First-principles data

We ran HISS on a sheet of ScBiTe3 and found that its calculated widest gap near the Fermi level is 1.970 eV and its calculated gap between filled and empty levels is 1.970 eV. When silver indium selenide (AgInSe2) (R-3m) is calculated with HSE06, the calculated widest gap near the Fermi level is 0.336 eV and the calculated gap between filled and empty levels is 0.336 eV. In the lab, AgInSe2 (chalcopyrite, I-42d) shows a band gap of 1.24 eV (direct). When chromium substituting for molybdenum (CrMo) in wolframite-type magnesium molybdate (1 in 4) is calculated with RS-DDH, the calculated widest gap near the Fermi level is 3.646 eV and the calculated gap between filled and empty levels is 3.646 eV. Measurements on undoped MgMoO4 (C2/m) find a band gap of 4.97 eV (single crystal, optical absorption edge). We ran LDA on bismuth substituting for germanium (BiGe) in a sheet of Ge2PtSe2Te2 (1 in 10) (remark: doubtful) and found that its calculated widest gap near the Fermi level is 0.354 eV. We ran mBJ on a neutral vacancy on the tin sublattice (VSn) in SnSi6 (C2/m) (42-atom cell) and found that its calculated widest gap near the Fermi level is 0.289 eV and its calculated gap between filled and empty levels is 0.289 eV. When yttrium substituting for magnesium (YMg) (4-fold site) in magnesium orthosilicate (Mg2SiO4) (Cmc21) (1 in 12) is calculated with HSE06, the calculated widest gap near the Fermi level is 6.068 eV and the calculated gap between filled and empty levels is 0.000 eV. Experiment gives undoped Mg2SiO4 (forsterite, Pnma) a band gap of 8.4 eV (single crystal). We ran HISS on a neutral vacancy on the chlorine sublattice (VCl) (next to 1 Yb) in Cs2YbCl4 (I4/mmm) (35-atom cell) (remark: doubtful) and found that its calculated widest gap near the Fermi level is 1.932 eV. When a neutral vacancy on the selenium sublattice (VSe) (site 2 of 3) in Sb6SSe3Te5 (P1) (30-atom cell) is calculated with HSE06+D3(BJ), the calculated widest gap near the Fermi level is 0.571 eV and the calculated gap between filled and empty levels is 0.571 eV.